Computed values

VSnS3Se (P3m1) by PBE+D3(BJ) → density of states within about 0.2 eV of the Fermi level 0.438 states/eV per atom, spin polarisation near the Fermi level 71.35 %, largest spin moment on one atom 1.193 μB
Mg₂CdZn₅O₈ (No. 160), biaxially strained by +1.5% in the (0001) plane, cell otherwise fixed by SevenNet-0 (machine-learned potential) → energy relative to the unstrained cell 4.726 meV/atom, mean in-plane stress, positive in tension 3.797 GPa
Bi2Te3 (R-3m), -1.5% biaxial strain in the (0001) plane by MS2 → hole mass (harmonic mean over directions) 0.056 m_e [experiment: unstrained Bi2Te3 (R-3m): hole mass 0.21 m_e (300 K)]
TiRu₃O₈ (No. 71) by LAK → calculated band gap 0.00 eV
W₃MoSe₆Te₂ (No. 156), ε_biax = -1.5% in the (0001) plane by GLLB-SC → mean electron effective mass 0.49 electron masses
PtAgCu₂ (No. 123) by PBEsol → calculated band gap 0.00 eV
B2 MnPd, +1% [001] uniaxial strain by PBEsol → net magnetic moment 0.00 μB per atom
L12 Fe₃Pt, ε_biax = +1% in the (001) plane by EAM (force field) → volume 11.9 Å³ per atom [experiment: unstrained Fe3Pt (Pm-3m): volume 14.49 Å³/atom (diffraction)]
Sr₂MnFeO₆ (No. 123), strained +2.25% in shear between [110] and [001] by PBEsol → density of states within about 0.2 eV of the Fermi level 0.275 states/eV per atom, spin polarisation near the Fermi level 32.14 %, largest spin moment on one atom 2.791 μB, energy relative to the unstrained cell 1.940 meV/atom, shear stress 2.538 GPa
Au₂SrSnO₄ (No. 164), biaxially strained by +3.6% in the (10-10) plane, cell otherwise fixed by LDA → mean in-plane stress, positive in tension 8.183 GPa
cristobalite-type boron arsenate (No. 82), ε_biax = +3% in the (110) plane by LDA → calculated smallest direct gap 5.236 eV
Li2TaNbO6 (C2) by PBEsol → shortest distance from Nb to its first shell of neighbours 1.949 Å, longest distance from Nb to its first shell of neighbours 2.032 Å
HfTi₃Si₄ (No. 11), -2.25% [100] uniaxial strain by PBE → density of states within about 0.4 eV of the Fermi level 0.396 states/eV per atom, energy relative to the unstrained cell 6.814 meV/atom, uniaxial stress, positive in tension -6.229 GPa
Ta₂WMoP₄ (No. 25), -0.5% [100] uniaxial strain by SCAN → density of states within about 0.2 eV of the Fermi level 0.426 states/eV per atom
WTi₂VSi₄ (No. 25), ε_biax = -1.5% in the (001) plane by SevenNet-l3i5 (machine-learned potential) (remark: doubtful: it relaxed to a cell whose proportions differ from the given one's by over 8%) → energy relative to the unstrained cell 5.835 meV/atom, mean in-plane stress, positive in tension -4.315 GPa
Cd₅Hg₃S₄Se₄ (No. 160) by revPBE+D3(BJ) → volume 27.1 Å³ per atom
GeSiC₂ (No. 187), ε_biax = +0.75% in the (0001) plane by r2SCAN+rVV10 → energy relative to the unstrained cell 3.428 meV/atom, mean in-plane stress, positive in tension 4.861 GPa
ZrTiSi₂ (No. 31) by PET-MAD-S 1.6 (machine-learned potential) → volume 16.3 Å³ per atom
SnSi₄C₅ (No. 156) by WC → hole mass (harmonic mean over directions) 0.603 m_e
SiC (silicon carbide) (No. 194) by PBEsol → density 3.984 g/cm³, mean distance to the nearest neighbour 2.029 Å, lattice constant a 2.854 Å, lattice constant c 4.738 Å, shortest distance from Si to another atom 2.029 Å [experiment: SiC (hexagonal, P63mc): density 3.21 g/cm³ (293 K)]
Pb₂SbBr (No. 123), cell parameters taken from Pb₂SbCl by PBE (remark: doubtful) → mean Fermi velocity 6.003 10⁵ m/s
Ti₂VC₂N (No. 107) by PBE → calculated band gap 0.00 eV
ScI₃ (scandium iodide) (No. 162) by PBE+D3(BJ) → volume 37.0 Å³ per atom
alpha-quartz GeO2 (P3221), -2% biaxial strain in the (10-10) plane by PET-OMat-S (machine-learned potential) → energy relative to the unstrained cell 2.984 meV/atom, mean in-plane stress, positive in tension -1.673 GPa